compound; space group; system; method; remark; magnetization M [Bohr magnetons per atom]; experiment
tetrataenite (NiFe); -; uniaxial strain ε = -1.5% along [001]; GGA-PBE; -; 1.64; unstrained Fe0.5Ni0.5 (alloy, Fm-3m): saturation moment per atom = 1.65 μB (magnetisation)
SrNi3Tl3; #59; -; GGA-PBE; -; 0.00; -
GdCr2Ge2; #139; -; GGA-PBEsol; doubtful; 1.67; -
CrB-type NdGa; -; (010)-plane biaxial strain: -2%; GGA-PBE; -; 1.87; -
K2NiF4; #139; -; GGA-PBEsol; -; 0.00; -
BaRbFe4As4; #65; ↑↓↑↓ spin stacking of (001) planes; LDA; -; 0.00; -
W2Co21B6; Fm-3m; -; GGA-PBE; -; 0.62; -
NiIn2O4 spinel; -; -; HSEsol; -; 0.29; -
CoPd; #166; uniaxial strain ε = -1.5% along [0001]; r²SCAN; -; 1.10; unstrained CoPd (Fm-3m): saturation moment per atom = 1.16 μB (extrapolated to 0 K and infinite field, magnetic induction)
ScCrO3; #161; ↑↓↑↓ spin stacking of (10-10) planes; PBE+U; -; 0.00; -
RuFe5Pt2; #65; under +2.25% shear between [100] and [010]; GGA-PBE; -; 1.67; -
VAlO3; R3c; spins ferromagnetic; LDA; -; 0.40; -
VNbO4; #65; (001)-plane biaxial strain: +1%; WC; -; 0.30; -
Mn2Fe3Ni7; Fmmm; -; GGA-PBEsol; -; 1.46; -
Fe2PBr; #166; -; GGA-PBEsol; -; 0.49; -
MnFe2Pd4Ni5; #25; (001)-plane biaxial strain: +2%; LDA; -; 1.16; -
Ru4RhCo3; #25; +2% equibiaxial strain in (001), other strain components zero; GGA-PBEsol; doubtful; 0.39; -
Fe4O3F5; #38; uniaxial strain ε = -1.5% along [010]; GGA-PBEsol; -; 0.03; -
NbWCo4; #216; uniaxial strain ε = -3% along [001]; GGA-PBEsol; doubtful; 0.06; -
Fe5Co2Ni3; #10; -; GGA-PBE; -; 1.74; -
IrMn; #123; uniaxial strain ε = +1.5% along [110]; LAK; doubtful; 1.54; -
Cr2PBr2I; #25; ferromagnetic order; r²SCAN+rVV10; -; 1.00; -
MnSiSb2; P3m1; +3% biaxial strain in the (0001) plane; r²SCAN; -; 1.01; -
Cd2CrP2O9; #9; -; PBE+U; -; 0.14; -
MnTe; #194; -; LDA; not the ground state; 1.70; -
Ti6Mn6B; #227; -; GGA-PBE; -; 0.30; -
MnI2; #123; -; PBE+D3(BJ); not the ground state; 1.62; -
MgMn3F8; #71; -; LDA+U; -; 0.42; -
Fe5CoB6; #38; (100)-plane biaxial strain: +3.6%; WC; -; 0.69; -
MnFeCoNi5; #25; -; r²SCAN; -; 1.42; -
VS2O6; #14; -; r²SCAN; -; 0.11; -
BaMn2Bi2; #139; -; GGA-PBEsol; -; 0.00; -